DFT results

| crystal | space group | system | theory | remark | result | experiment |
|---|---|---|---|---|---|---|
| WGeSi | I4mm, tetragonal | - | PET-OMat-S (machine-learned potential) | - | volume 15 Å³ per atom | - |
| ScAlO3 (scandium aluminate) | R32, rhombohedral | neutral Vac_O (next to 2 Al), calculated in a cell of 40 atoms | r2SCAN+rVV10 | - | calculated widest gap near the Fermi level 2.637 eV; calculated gap between filled and empty levels 2.122 eV | - |
| PtCuAl3 | P3m1 | - | DFT (PBE) | - | density of states within about 0.4 eV of the Fermi level 0.211 states/eV per atom | - |
| Mg6SbP2As | C2/m, monoclinic | - | SCAN | - | density of states within about 0.4 eV of the Fermi level 0.075 states/eV per atom | - |
| Al3Co | Pm-3m, cubic | (111)-oriented surface, d_slab = 4.3 Å | DFT (LDA) | - | surface energy 1.2 J/m² | - |
| CuAu-I ordered InGaAs2 | - | Cd_Ga, 1 out of 8 | DFT (PBEsol) | doubtful | substitution energy 0.8 eV | - |
| KInS2 | R-3m | neutral O interstitial, 28-atom cell, from the pure elements | DFT (LDA) | doubtful: it includes the strain energy of another functional's geometry | defect formation energy -1.6 eV | - |
| Ga2TeSe | P6_3mc, hexagonal | two-dimensional crystal, 1 monolayer | HSE06@PBE | doubtful | ionization potential 5.4 eV | - |
| MgZnO2 | R-3m | neutral Mg vacancy, under -1.6% of biaxial strain in the (0001) plane ({111} on the underlying cubic axes), 28-atom cell | DFT (PBE) | doubtful: the moment doesn't fit the electron count, so bands are partly filled on this k-mesh | net spin moment of the cell 1.083 μB; largest spin moment on one atom 0.099 μB | - |
| InAlN2 | P3m1, trigonal | (11-20)-oriented surface, d_slab = 9.9 Å | PBE+D3(BJ) | doubtful: it includes the strain energy of another functional's geometry | surface energy 1.6 J/m² | - |
| Ga2AlN2P | Cm, monoclinic | Cd_Ga (site 2 of 4), 1 out of 8 | DFT (PBE) | - | substitution energy 1.1 eV | - |
| SnSSe | C2/m, monoclinic | - | DFT (LDA) | - | calculated smallest direct gap 0.972 eV | - |
| PbSn3O4 | P4mm, tetragonal | two-dimensional crystal, layer count 3 | HSE06@PBE | - | calculated smallest direct gap 1.090 eV | - |
| PbSiGe2 | R3m | (11-20) surface, 6.2 Å film | DFT (PBE) | doubtful: it includes the strain energy of another functional's geometry | surface energy 0.5 J/m² | - |
| MnP-type platinum silicide | - | (100)-oriented surface, d_slab = 11.2 Å | DFT (PBE) | - | work function 5.0 eV | PtSi (Pnma): work function 5.4 eV (approximate mid-value of reported values) |
| chalcopyrite copper gallium diselenide | - | - | DFT (PBE) | - | volume 23 Å³ per atom | volume 21.76 Å³/atom (293 K, diffraction) |